With r2SCAN meta-GGA, we obtain for Si2O(BO3)2 (P321) a density of 2.18 g/cc, a formation energy ΔEcp relative to the most competing phases of 38 meV per atom and an atomization energy per atom of 6.55 eV per atom.

Calculations on YSb3Se6 (P21/m) with r2SCAN meta-GGA yield a density of 5.34 g/cc, a formation energy ΔEcp relative to the most competing phases of 14 meV per atom and an atomization energy per atom of 3.44 eV per atom.

In the lab, Fe2AlB2 (Cmmm) shows an ordered moment of 1.4 μB (orthorhombic AlFe2B2 type, for Fe, neutron powder diffraction) and a saturation moment per atom of 0.5 μB (orthorhombic AlFe2B2 type, powder, SQUID magnetometry). Calculations on Fe2AlB2 (Cmmm) with r2SCAN meta-GGA yield a max. atomic moment of 1.56 μB, a spontaneous magnetization of 0.77 T, an abs(P(EF)) of 77 % and an energy change from FM to the most stable non-FM ordering of 15 meV per magnetic atom.

Calculations on CaBi2O4 (C2/m) with r2SCAN+rVV10 yield a κ_lat along the a axis at 300 K from the phonon Boltzmann equation in r2SCAN of 2.80 W/m·K, a r2SCAN lattice thermal conductivity κL in the b direction at 300 K from the phonon Boltzmann equation of 6.35 W/m·K, a κL along c at 300 K (r2SCAN-BTE) of 3.21 W/m·K, a phonon MFP at 50% of cumulative κL at 300 K from the Boltzmann transport equation with r2SCAN of 14.4 nm, a lattice contribution to the thermal conductivity at 300 K (directional average, single isotope per element, r2SCAN + BTE) of 4.10 W/m·K and a four-phonon contribution to the total scattering rate of heat-carrying phonons at 300 K (BTE, r2SCAN) of 10.9 %.

With HSE06 hybrid DFT, we obtain for BaSiO3 (C2/c) a calculated electronic band gap of 6.28 eV.

With r2SCAN, with HSE06's ε∞, we obtain for RbGdHf2O6 (Cmc21) a highest Γ-point phonon frequency including LO–TO splitting of 812 cm-1.

With r2SCAN meta-GGA, we obtain for LiSc3O3N (Pm-3m) a reflectance difference between polarizations at 633 nm of 0 points, a mean interband contribution to Im ε between 800 and 2500 nm of 1.0, an average 700–1350 nm optical absorption per particle volume for a small spherical nanoparticle in water of 37.6 μm² per μm³ and an average 400–700 nm optical absorption per particle volume for a small spherical nanoparticle in water of 17.0 μm² per μm³.

With r2SCAN meta-GGA, we obtain for Lu2Sc2SiBiTe2 (R-3m) a density of 7.45 g/cc, a formation energy ΔEcp relative to the most competing phases of 55 meV per atom, an atomization energy per atom of 4.62 eV per atom and a total DOS at the Fermi energy of 0.27 per eV per atom.

With r2SCAN meta-GGA, we obtain for CdIn2GeN4 (I-42m) a bulk elastic modulus of 150 GPa.

With r2SCAN meta-GGA, we obtain for the (111) surface of LaIr2B2 (Fddd) a surface energy per unit area of 1.44 J/m^2.

Calculations on KAs8O12(AsF6) (Pmmm) with HSE06 hybrid DFT yield a net magnetization of 0.00 Bohr magnetons per atom.

With HSE06 hybrid DFT, we obtain for Ca5Bi3Ti3Ta5O28 (P1) a calculated minimum direct band gap of 3.39 eV and a calculated Eg^SOC of 3.14 eV.